According to PBEsol, the (100) face of scandium aluminate (space group #12) (6.2 Å film) has a surface energy per unit area of 0.58 J/m².
Measurements on CrSiTe3 (R-3) find a = 6.761, c = 20.665 Å (trigonal layered van der Waals, 300 K, hexagonal setting, synchrotron powder XRD) and a density of 5.621 g/cm³ (hexagonal, calculated from X-ray cell). According to rVV10, CrSiTe3 (space group R-3) has a unit-cell parameter a of 6.896 Å, a cell length c of 20.71 Å, a crystallographic density Dx of 5.407 g/cm³, a mean nearest-neighbour distance of 2.560 Å and an average interlayer distance d of 6.902 Å.
At the optB88-vdW level, a 2D sheet of 3R-molybdenum diselenide (2 layers) shows an orientationally averaged effective hole mass (harmonic average) of 1.341 m_0.
At the PBEsol level, Co3Ge2 (space group P-6m2) shows a mean atomic volume of 12.5 Å³/atom.
At the PBEsol level, the Pd-Ag-Sn compound Pd₄Ag₅Sn₃ (space group #156) shows a mean atomic volume of 17.0 Å³/atom.
At the r2SCAN level, the (001) face of ordered Hf₀.₅Ti₀.₅O₂ (space group #13) (5.1 Å film) shows a valence band maximum below the vacuum level of 6.33 eV.
At the PBEsol level, the (100) face of FeB-type titanium monosilicide (space group #62) (13.1 Å film) shows a work function Φ of 3.00 eV.
At the PET-MAD-S 1.6+D3(BJ) (machine-learned potential) level, BiSb₃Se₃Te₃ (space group #8) shows an enthalpy of formation of -0.25 eV atom⁻¹.
According to PBEsol, O_{B} in Nb₃B₂ (niobium boride) (space group #127) (1 in 12) (remark: doubtful: it includes the strain energy of another functional's geometry) has a substitutional energy of -0.32 eV.
According to PBEsol, the (112̄0) face of ordered Si₀.₅Ge₀.₅ (space group #166) (5.9 Å film, hydrogen-capped) has a nucleus-to-nucleus film thickness excluding hydrogen atoms of 3.962 Å and a minimum pair distance r_min (H atoms omitted) of 2.350 Å.
According to SCAN, LaTiO3 (space group R-3c) has a D(E) averaged from about 0.4 eV below to about 0.4 eV above EF of 0.439 states/eV per atom.
According to vdW-DF-C09, Hf2ZrTiS8 (space group P2/m) has a theoretical Eg of 0.49 eV.
According to PBE, the Pd-Pt-Ga compound Pd₃Pt₃Ga₂ (space group #69) has a mean atomic volume of 15.2 Å³/atom.
At the r²SCAN+D3(BJ)-ATM level, neutral V_{Al} (site 2 of 2) in Al₂TaNbO₈ (aluminum tantalum niobium oxide) (space group #30) (48-atom cell, from the pure elements) (remark: doubtful: it includes the strain energy of another functional's geometry) shows an E_form of 12.93 eV.
At the PBEsol level, the (110) surface of YPaO4 (space group I41/amd) (7.5 Å film) shows an E_vac − E_CBM of 1.97 eV.
At the r2SCAN level, gallium (space group #225) shows a D(E) averaged from about 0.4 eV below to about 0.4 eV above EF of 0.369 states/eV per atom.
At the LDA level, a neutral C vacancy in 2H-SiC (space group P63mc) (36-atom cell, Si-rich) (remark: doubtful: it includes the strain energy of another functional's geometry) shows an E_form of 4.28 eV.
At the PBE+D3(BJ) level, Bi_{Te} (next to 3 Nb) in NbS₂Te₂W (space group #156) (12.5% Bi) shows a unit-cell parameter a of 3.347 Å, a cell length c of 13.02 Å, a mean distance between the dopant and its 3 nearest neighbours of 3.074 Å and a relative variation of the volume per atom of -0.548 %.
According to MACE-MPA-0 (machine-learned potential), neutral Sn_{Si} (next to 4 Si) in ordered Sn₀.₂₅Si₀.₇₅ (space group #115) (32-atom cell, Si-rich) has an E_form of -0.29 eV.
At the r²SCAN+rVV10 level, a sheet of MgPbO2 (space group P4mm) (1 layer) (remark: doubtful) shows an E_vac − E_CBM of 1.80 eV.
According to PBE, the (100) face of ordered Si₁.₅Ge₀.₅C (space group #119) (8.1 Å film) has a D(E) averaged from about 0.2 eV below to about 0.2 eV above EF of 0.179 states/eV per atom.
According to PBEsol, a (100)-oriented slab of Ti-Ga compound TiGa₃ (about 8 Å thick, with Ge for the outermost Ga) has a D(E) averaged from about 0.2 eV below to about 0.2 eV above EF of 0.475 states/eV per atom.
According to PBEsol, the Co-Pt-Pd-Ni compound CoPtPdNi (space group #47) has a D(E) averaged from about 0.4 eV below to about 0.4 eV above EF of 1.412 states/eV per atom, a spin polarisation of the electronic states near the Fermi level of -63.11 % and a largest local magnetic moment (spin contribution) of 2.015 μ_B.
According to LDA, Ga3PAs2 (space group Cm) has a mean atomic volume of 21.6 Å³/atom.